Calculated properties

1. Sn2SSe in Pmn21: r2SCAN+rVV10 lattice constant a 4.038 Å, lattice constant b 11.35 Å, lattice constant c 4.524 Å, density 5.582 g/cm³, mean distance to the nearest neighbour 2.688 Å
2. LuLiH2F2 in R3m, at p = 8 GPa: DFT-PBEsol lattice constant a 3.580 Å, lattice constant c 16.32 Å, density 6.105 g/cm³, mean distance to the nearest neighbour 2.082 Å, mean distance from the Lu site to its first shell of neighbours 2.032 Å
3. intermetallic MnCo2Ni in Pmma: TPSS net magnetic moment 1.7 μB/atom
4. B1 ZrN: DFT-PBEsol lattice constant a 4.552 Å, density 7.410 g/cm³, mean distance to the nearest neighbour 2.276 Å, shortest distance from Zr to its first shell of neighbours 2.276 Å, longest distance from Zr to its first shell of neighbours 2.276 Å; vs experiment: a = 4.576 Å (cubic, combustion-synthesized powder), density 7.3 g/cm³ (cubic, 293 K)
5. indium gallium aluminum arsenide InGa3Al2As6 in P3m1: HSE06@PBE calculated band gap 1.0 eV
6. BaAlSiH in P3m1: DFT-PBE (remark: doubtful) hole mass (harmonic mean over directions) 0.707 m_e
7. gallium aluminum antimonide GaAl4Sb5 in Imm2, -1.5% biaxial strain parallel to (010): DFT-PBEsol energy relative to the unstrained cell 4.556 meV/atom, mean in-plane stress, positive in tension -1.660 GPa
8. tantalum oxide Ta2O5 in Cmmm, [100] axis strained uniaxially by +3%: DFT-PBE (remark: doubtful) mean electron effective mass 0.41 m_e
9. intermetallic IrAl2 in P4/mmm, +2% biaxial strain parallel to (001): DFT (r2SCAN) calculated band gap 0.0 eV
10. scandium oxide Sc2O3 in R-3m: DFT-PBEsol density 2.142 g/cm³, mean distance to the nearest neighbour 1.897 Å, lattice constant a 6.345 Å, lattice constant c 9.199 Å, mean distance from the Sc site to its 3 nearest neighbours 1.897 Å; vs experiment: Sc2O3 (Ia-3): density 3.88 g/cm³
11. chromium titanium niobium nitride CrTiNbN3 in P3m1: DFT-PBE (remark: doubtful) formation energy -1.0 eV/atom
12. BaSrTi2O6 in Amm2, +2% biaxial strain in the (001) plane: hybrid DFT (HSE06) calculated smallest direct gap 3.711 eV; vs experiment: BaSrTi2O6 (alloy, Pm-3m): smallest direct gap 3.96 eV (film, optical transmittance)
13. TlScSSe in R3m: DFT-PBEsol mean electron effective mass 1.08 m_e
14. HfSnS2Se2, sheet, uniaxial strain εyy = +1%, y in-plane and ⊥ shortest lattice vector: MS2 (remark: doubtful) ionization energy 6.3 eV
15. intermetallic GaMn in Pm-3m: DFT-PBE (remark: not the ground state; doubtful) density of states within about 0.4 eV of the Fermi level 1.154 states/eV per atom
16. cubic NaNbO3: DFT (r2SCAN) volume 12 Å³/atom; vs experiment: volume 12.24 Å³/atom (diffraction)
17. NbAlN2 in P-3m1, -2.4% biaxial strain in the (0001) plane: DFT (r2SCAN) volume 9 Å³/atom
18. lead strontium zirconium oxide PbSrZr2O6 in Amm2: DFT (r2SCAN) energy relative to the Cmmm structure 7.76 meV/atom
19. lanthanum antimonide LaSb in Fm-3m, lattice fixed to that of YSb: DFT (LDA) calculated band gap 0.0 eV; vs experiment: unstrained LaSb (NaCl type, Fm-3m): band gap 0 eV (a metal, no gap)
20. SnCd2SeTe2 in P3m1: rev-vdW-DF2 formation energy -0.4 eV/atom
21. NbMoS2Se2 in P-6m2, +1.5% biaxial strain parallel to (0001): rev-vdW-DF2 density of states within about 0.2 eV of the Fermi level 0.522 states/eV per atom, energy relative to the unstrained cell 5.712 meV/atom, mean in-plane stress, positive in tension 3.134 GPa
22. yttrium scandium aluminum nitride YScAlN3 in Amm2: DFT-PBE calculated band gap 0.4 eV
23. 1T-TiSe2 in P-3m1: DFT (LDA) density of states within about 0.2 eV of the Fermi level 0.326 states/eV per atom, mean Fermi velocity 4.255 10⁵ m/s
24. strontium hafnium titanium oxide Sr2HfTiO6 in Amm2: DFT-PBEsol (remark: without LO-TO splitting) highest zone-center phonon frequency 782 cm-1